LDA gives aluminum- and antimony-doped TiO2 anatase (1 Al and 1 Sb in place of titanium in 8 formula units) (lowest arrangement found, stress-free, space group P-42m, the ideal anatase cell's axes a ≤ b) (remark: not checked against measurements) a cell length a of 3.734 angstrom, a unit-cell dimension b of 3.734 angstrom, a lattice parameter c of 9.592 angstrom and a V/Z of 33.43 Å3. r2SCAN predicts that Hf0.75Zr0.25O2 (polar orthorhombic Pca2₁) doped with Sr on 6.25% of the cation sublattice and charge-balanced by vacancies on 3.12% of O sites (stress-free, one quasi-random Hf23Zr7Sr2O62 cell) (remark: not checked against measurements) has an a-axis lattice parameter of 5.282 angstrom, a cell length b of 5.045 angstrom and a lattice constant c of 5.118 angstrom. r2SCAN+rVV10 gives vacancy-compensated Ge-doped Zn0.67Mg0.33O in the layered hexagonal phase, kept flat, with 2.08% Ge and 2.08% vacancies per cation site (stress-free, one quasi-random Zn30Mg16GeO48 cell) (remark: not checked against measurements) an a-axis lattice parameter of 3.438 angstrom and a lattice constant c of 4.328 angstrom. LDA gives planar-constrained hexagonal h-Al0.67Sc0.33N with 12.5% of the cations replaced by La (stress-free, one quasi-random Al26Sc16La6N48 cell) (remark: not checked against measurements) an a-axis lattice parameter of 3.567 angstrom and a lattice constant c of 4.308 angstrom. r2SCAN+rVV10 gives wurtzite AlN with Li on 16.7% of the cation sites and Ta on 16.7% of the cation sites (stress-free, one quasi-random Al32Li8Ta8N48 cell) (remark: not checked against measurements) an a-axis lattice parameter of 3.219 angstrom and a lattice constant c of 4.845 angstrom. LDA predicts that planar-constrained hexagonal h-ZnO with 66.7% of the cations replaced by Mg (clamped to the wurtzite phase's (0001) plane at +1% biaxial strain, one quasi-random Mg32Zn16O48 cell) (remark: not checked against measurements) has an a-axis lattice parameter of 3.261 angstrom and a lattice constant c of 4.408 angstrom. LDA predicts that Be,O-codoped wurtzite AlN with 4.17% of the cation sites occupied by Be and 4.17% of the anion sites by O (stress-free, one quasi-random Al46Be2N46O2 cell) (remark: not checked against measurements) has an a-axis lattice parameter of 3.082 angstrom and a lattice constant c of 4.921 angstrom. When Rh (Fm-3m) is measured, a = 3.8 Å (cubic close packed, electrolytically deposited). RPBE gives fcc rhodium metal an a-axis length of 3.8538 angstrom. PBEsol predicts that Zn/Nb co-doped rocksalt GaN with 33.3% Zn and 16.7% Nb on the cation sites (stress-free, one quasi-random Ga24Zn16Nb8N48 cell) (remark: not checked against measurements) has an a-axis lattice parameter of 4.305 angstrom. As measured, LiAg (I41/amd) has a = 3.961, c = 8.283 Å (powder diffraction). r2SCAN predicts that LiAg (I41/amd) (remark: the lattice has imaginary phonons at 295 K in one or more functionals) has an a-axis length of 4.627 angstrom and a lattice parameter c of 6.149 angstrom. HSE06 gives Pca21-phase Hf0.5Zr0.5O2 doped with 12.5% Gd and 6.25% Ge (cation-site basis) and containing 3.12% compensating O vacancies (O-site basis) (stress-free, one quasi-random Hf13Zr13Gd4Ge2O62 cell) (remark: not checked against measurements) an a-axis lattice parameter of 5.258 angstrom, a cell length b of 5.110 angstrom and a lattice constant c of 5.129 angstrom. r2SCAN+rVV10 gives perovskite SrTiO3 with 2 Na substituting for Sr and 1 O vacancy per 4 formula units (lowest arrangement found, stress-free, space group Cm, pseudocubic axes a ≤ b ≤ c) (remark: not checked against measurements) a cell length a of 3.730 angstrom, a unit-cell dimension b of 3.919 angstrom, a lattice parameter c of 4.027 angstrom, a V/Z of 58.79 Å3, an average cation–anion–cation bond angle between linked octahedra of 157.0 deg and a maximum deviation from 90° of the angles between lattice vectors of 3.0 deg. PBEsol predicts that wurtzite Al0.67Sc0.33N with Zn on 2.08% of the cation sites and O on 2.08% of the anion sites (stress-free, one quasi-random Al31Sc16ZnN47O cell) (remark: not checked against measurements) has an a-axis lattice parameter of 3.274 angstrom and a lattice constant c of 4.955 angstrom. PBEsol gives wurtzite AlN with Ca on 16.7% of the cation sites and Si on 16.7% of the cation sites ((0001) film at +3% biaxial strain, one quasi-random Al32Ca8Si8N48 cell) (remark: not checked against measurements) an a-axis lattice parameter of 3.283 angstrom and a lattice constant c of 4.964 angstrom. LDA gives wurtzite Al0.67Sc0.33N with La on 8.33% of the cation sites ((0001) film at +1% biaxial strain, one quasi-random Al28Sc16La4N48 cell) (remark: not checked against measurements) an a-axis lattice parameter of 3.341 angstrom and a lattice constant c of 4.958 angstrom. r2SCAN predicts that trigonal Li5In4 (P-3m1) has an a-axis length of 4.767 angstrom and a lattice parameter c of 8.832 angstrom. Experimentally, Pt5AlP (P4/mmm) has a = 3.898, c = 6.806 Å (tetragonal 1-5-1 layered structure, 300 K, synchrotron powder XRD). r2SCAN predicts that Pt5AlP (P4/mmm) has an a-axis length of 3.915 angstrom and a lattice parameter c of 6.830 angstrom. LDA gives layered hexagonal (held flat) GaN with Sc on 25% of the cation sites (clamped to the wurtzite phase's (0001) plane at -2% biaxial strain, one quasi-random Ga36Sc12N48 cell) (remark: not checked against measurements) an a-axis lattice parameter of 3.174 angstrom and a lattice constant c of 5.075 angstrom. r2SCAN+rVV10 gives wurtzite AlN with Sc on 50% of the cation sites ((0001) film at 0% biaxial strain, one quasi-random Al24Sc24N48 cell) (remark: not checked against measurements) an a-axis lattice parameter of 3.385 angstrom and a lattice constant c of 4.816 angstrom. PBEsol gives HfO2 (polar orthorhombic Pca2₁) doped with Sr on 3.12% of the cation sublattice and charge-balanced by vacancies on 1.56% of O sites ((111) film at +3% biaxial strain, one quasi-random Hf31SrO63 cell) (remark: not checked against measurements) an a-axis lattice parameter of 5.309 angstrom, a cell length b of 5.087 angstrom and a lattice constant c of 5.112 angstrom. PBEsol gives HfO2 in space group Pca2₁ (No. 29) ((001) film at +2% biaxial strain) (remark: not checked against measurements) an a-axis lattice parameter of 5.333 angstrom, a cell length b of 5.118 angstrom and a lattice constant c of 4.983 angstrom. r2SCAN+rVV10 predicts that layered hexagonal (held flat) AlN with Sc on 27.1% of the cation sites (stress-free, one quasi-random Al35Sc13N48 cell) has an a-axis lattice parameter of 3.404 angstrom and a lattice constant c of 4.253 angstrom. PBEsol predicts that rutile-type TiO2 ((001) film at +0.5% biaxial strain, space group I212121, the ideal rutile cell's axes a ≤ b) (remark: not checked against measurements; its symmetry isn't settled) has a cell length a of 4.616 angstrom, a unit-cell dimension b of 4.616 angstrom, a lattice parameter c of 2.931 angstrom and a V/Z of 31.23 Å3. LDA gives B3-type AlN with cation-site occupancies of 4.17% Ca and 2.08% Ta (stress-free, one quasi-random Al45Ca2TaN48 cell) (remark: not checked against measurements) an a-axis lattice parameter of 4.386 angstrom.